HSE06 run on tetragonal K2AgOBr [P4/mmm], on the lattice of K2NaOBr finished: calculated electronic band gap = 1.89 eV
LMBJ run on trigonal Pt2AgS3 [P-3m1] finished: calculated electronic band gap = 0.89 eV
r²SCAN run on CoNi3Si8 [Pm-3m], -0.75% uniaxial strain along [110] finished: calculated electronic band gap = 0.00 eV
HSE12s run on rhombohedral SrCaPt3Zn [R3m] finished: calculated electronic band gap = 0.00 eV
HSE06 run on rhombohedral caesium hexafluoroosmate(V) [R-3m], +3.6% shear strain between [1-100] and [11-20] finished: calculated electronic band gap = 3.70 eV
HSE06 run on tetragonal Mg2ZnO3 [I4/mmm], +1.6% uniaxial strain along [001] finished: calculated electronic band gap = 4.14 eV
GGA-PBEsol run on Ba3SnTi2O9 [P-3m1] finished: calculated electronic band gap = 2.57 eV
GW (G₀W₀@PBE) run on B1 sodium bromide, +2% uniaxial strain along [110], other dimensions held finished: calculated electronic band gap = 6.65 eV [observed: unstrained NaBr (Fm-3m): band gap = 7.1 eV]